First-principles data

PBE+U predicts that Ni2In2O5 (Cmc21) has a max. atomic spin moment m_s of 1.810 μ_B.
DFT-PBEsol gives TiCo2 (P6_3/mmc) a density of states N(E) averaged over approximately E_F ± 0.4 eV of 1.353 states/eV per atom, a spin polarization near the Fermi level of -13.93 % and a max. atomic spin moment m_s of 0.720 μ_B.
DFT-PBEsol predicts that a sheet of Mo2S3Se has a heat of formation of -0.91 eV atom⁻¹.
DFT-r2SCAN predicts that ThGa (Pnma) (under uniaxial strain of -0.75% in the [001] direction) has a longest center-to-vertex distance in the Th coordination polyhedron of 3.292 Å and a ⟨ε_⊥⟩ of 0.233 %.
DFT-PBE predicts that tantala (I4/mmm) has a theoretical min. direct gap of 1.662 eV. Experiment gives Ta2O5 (Amm2) a band gap of 4.0 eV (powder, diffuse reflectance).
PET-MAD-S 1.6+D3(BJ) (machine-learned potential) predicts that hafnium disulfide (Fd-3m) (-1% equibiaxial strain in (111)) has an average volume per atom of 22.3 A^3/atom.
DFT-PBEsol predicts that Sr2HfNbO6 (P4/mmm) has an average volume per atom of 13.4 A^3/atom.
PET-OMat-S (machine-learned potential) gives CdHgZn3Te5 (Cm) (+3% uniaxial strain along [001], other dimensions held) an E(ε) − E(0) of 4.680 meV per atom and a stress along the uniaxial loading direction (positive for tension) of 1.535 GPa.